formula & symmetry & system & method & volume [Å3/atom] & measured \\
\hline
Ga2AlN2Sb & Cm & - & PET-MAD-S 1.6 (machine-learned potential) & 15.3 & - \\
Ti2Co & Fm-3m, #225 & - & DFT-PBEsol & 15.6 & Ti2Co (Fd-3m): volume 12.70 Å³/atom (diffraction) \\
diamond (C) & - & - & DFT (LDA) & 5.5 & volume 5.67 Å³/atom (283 K, diffraction) \\
Pd2CaAs2 & I4/mmm, #139 & biaxially strained by -4.5% in the (001) plane & DFT (LDA) & 17.4 & - \\
beta-PbLi & Pm-3m, #221 & - & CHGNet 0.3.0 (machine-learned potential) & 22.6 & volume 21.84 Å³/atom (diffraction) \\
Bi3Sb5 & R3m, #160 & - & DFT-PBE & 33.9 & - \\
TiLaO2S & P4/mmm, #123 & - & AM05 & 14.8 & - \\
LaNaO2 & R-3m, #166 & - & DFT (LDA) & 15.3 & - \\